{"compound": "tetragonal Hg1 I2", "space_group": "I4_1/amd", "method": "rVV10", "volume [Å3/atom]": 41.0, "experimental value": "volume 39.67 Å³/atom (200 K, diffraction)"}
{"compound": "cubic Nb3 Se1", "space_group": "Pm-3n", "method": "GFN1-xTB (tight binding)", "volume [Å3/atom]": 19.0}
{"compound": "LiAlO2", "space_group": "I41/amd", "method": "DFT-r2SCAN", "volume [Å3/atom]": 7.7, "experimental value": "LiAlO2 (P41212): volume 10.43 Å³/atom (345 K, diffraction)"}
{"compound": "monoclinic F6 K2 Zr1", "space_group": "C2/c", "method": "PET-MAD-S 1.6 (machine-learned potential)", "volume [Å3/atom]": 14.3, "experimental value": "volume 14.49 Å³/atom (295 K, diffraction)"}
{"compound": "monoclinic Al1 Mo1 Pt1 Ti1 W4", "space_group": "Pm", "method": "DFT-PBEsol", "volume [Å3/atom]": 15.3}
{"compound": "tetragonal Ge2 Ir2 Tb1", "space_group": "P4/nmm", "method": "DFT-PBEsol", "volume [Å3/atom]": 17.5}
{"compound": "ZrMo2O8", "space_group": "C2/c", "method": "PET-MAD-S 1.6 (machine-learned potential)", "volume [Å3/atom]": 13.0, "experimental value": "volume 13.00 Å³/atom (diffraction)"}
{"compound": "orthorhombic Co1 Y3", "space_group": "Pnma", "method": "DFT-r2SCAN", "volume [Å3/atom]": 26.0}
{"compound": "tetragonal In1 Pt8", "space_group": "I4/mmm", "method": "MACE-MPA-0 (machine-learned potential)", "volume [Å3/atom]": 16.1}
{"compound": "CaAg4ZnGa2", "space_group": "R-3m", "method": "DFT-PBEsol", "volume [Å3/atom]": 18.3}
{"compound": "Hf2RuRh", "space_group": "P4/mmm", "method": "BLYP", "volume [Å3/atom]": 18.0}
{"compound": "monoclinic As1 At3 P2 Sr6", "space_group": "C2/m", "method": "LAK", "volume [Å3/atom]": 37.4}